First-principles data

crystal  symmetry  system  lab value  method  remark  cell volume per atom [Å^3/atom]
MnFePt3Ni3  P-4m2, No. 115  ε_biax = -1.5% in the (001) plane  -  MACE-MPA-0 (machine-learned potential)  -  13.1
KBiTi2Se6  P4/mmm, No. 123  -  -  GGA-PBE  -  25.7
CoAl  R-3m  -0.5% biaxial strain in the (0001) plane  -  PET-OMat-S (machine-learned potential)  -  12.7
B2 platinum manganese  -  -  MnPt (P4/mmm): volume = 14.66 Å³/atom (diffraction)  LDA  not the ground state  14.0
ordered Zr0.25Hf0.75O2  Immm, No. 71  -  -  GGA-PBEsol  -  12.4
InGaO3  R32, No. 155  ε_biax = +1.2% in the (0001) plane  unstrained InGaO3 (P63/mmc): volume = 11.42 Å³/atom (diffraction)  GGA-PBE  -  11.8
NiVSe4  Cmmm, No. 65  at 5 GPa  -  LDA  -  17.8
Ni2ScIn  Fm-3m  -  -  GGA-PBE  -  15.5
ordered Sn0.5Si0.5O2  C2, No. 5  ε_biax = +3% in the (100) plane  -  SevenNet-0 (machine-learned potential)  -  19.3
MnFeSn4  I422, No. 97  -  -  SevenNet-0 (machine-learned potential)  -  19.2
Ba3HfTi2O9  Cmm2, No. 35  -  -  GGA-PBEsol  -  13.2
RuCo  R-3m  -  -  MACE-MPA-0 (machine-learned potential)  not the ground state  12.6